First-principles data

Crystal & Symmetry & System & Functional & Remark & Calculated E_gap [eV] & measured \\
\hline
tetragonal TbCuP2 & I-4m2, no. 119 & - & HSE06 & - & 0.00 & - \\
PtZnC4N4 & P42/mcm & - & r2SCAN+rVV10 & - & 4.44 & - \\
Al2B3N5 & Imm2 & at 6 GPa & r2SCAN & - & 3.72 & - \\
rhombohedral BaMg2Au & R3m, no. 160 & - & HSE06 & - & 0.00 & - \\
Zr3Pt2PdZn3 & P-62m & - & HSE06 & - & 0.00 & - \\
rock salt GaN & Fm-3m, no. 225 & - & HISS & - & 2.70 & GaN (wurtzite, P63mc): band gap 3.5 eV (300 K) \\
WRu2Zn & Fm-3m & at 10 GPa & PBEsol+DMFT & - & 0.00 & - \\
cubic Cs3NaS & Pm-3m, no. 221 & lattice parameters set to Cs3NaSe values & B3PW91 & - & 1.16 & - \\
monoclinic Al3Sb2As & Cm, no. 8 & - & DD-r2SCANH & - & 1.44 & - \\
hexagonal Mo4ZnC2P & P-6m2, no. 187 & lattice parameters set to Nb4ZnC2P values & PBEsol & - & 0.00 & - \\
BaSr2O3 & Immm & - & Hartree-Fock+SOC & - & 11.70 & - \\
cubic InB3N4 & P-43m, no. 215 & - & GFN1-xTB (tight binding) & - & 3.83 & - \\
triclinic CaMg3Bi2N6 & P1, no. 1 & - & HSE06 & - & 1.64 & - \\
rock salt CaSe & - & +1.5% [111] uniaxial strain & DD-RSH-CAM & - & 3.53 & unstrained CaSe (Fm-3m): band gap 3.85 eV \\
GaPSSe3 & P1 & +1% biaxial strain in the (001) plane & HISS & - & 3.02 & - \\
orthorhombic AlSn3Cu2 & Fmm2, no. 42 & - & LDA & - & 0.00 & - \\
TaW5 & Cmmm & -2.4% uniaxial strain along [001] & HSE06 & - & 0.00 & - \\
monoclinic Ba2SrIn2As2P2 & Cm, no. 8 & - & HSE06 & - & 0.99 & - \\
orthorhombic BeZn3Se2Te2 & Pmm2, no. 25 & - & HISS+SOC & - & 2.51 & - \\
Sc2InYN4 & R3m & - & LDA & - & 0.65 & - \\
tetragonal ordered Ga0.5Al0.5N & P4/nmm, no. 129 & ε_biax = +1.6% in the (001) plane & r2SCAN & - & 2.40 & - \\
scheelite-type HfSiO4 & I41/a & - & LMBJ & - & 6.76 & HfSiO4 (amorphous): band gap 6.0 eV \\
cubic YPdAs & F-43m, no. 216 & lattice parameters set to YPdSb values & M06 & - & 0.88 & - \\
tetragonal MgC2 & P42/mnm, no. 136 & - & B1WC & - & 3.65 & - \\
monoclinic SrInClBr2 & P21/m, no. 11 & - & HSE06 & - & 3.67 & - \\
hexagonal ordered Sn0.5Ge0.5 & P-6m2, no. 187 & +1.5% [0001] uniaxial strain & HISS & - & 0.00 & - \\
rhombohedral Sr2LaTaO6 & R-3, no. 148 & lattice parameters set to Ba2LaTaO6 values & r2SCAN & - & 4.14 & - \\
tetragonal ordered Cd0.8Zn0.2S & I-4m2, no. 119 & - & HSE06 & - & 2.23 & - \\
orthorhombic In2Al2NP3 & Pmm2, no. 25 & +1.5% [010] uniaxial strain & HISS & - & 1.18 & - \\
tetragonal NaLiSeO4 & I-4, no. 82 & - & r2SCAN & - & 4.80 & - \\
wurtzite MgTe & - & under 2 GPa pressure & HSE06 & - & 3.55 & MgTe (β, wurtzite, P63mc) at ambient pressure: band gap 3.49 eV (direct) \\
hexagonal SrPtO3 & P63mc, no. 186 & lattice parameters set to SrNiO3 values & PBEsol+U & doubtful: the gap is so narrow that the bands may be crossed or inverted & 0.02 & - \\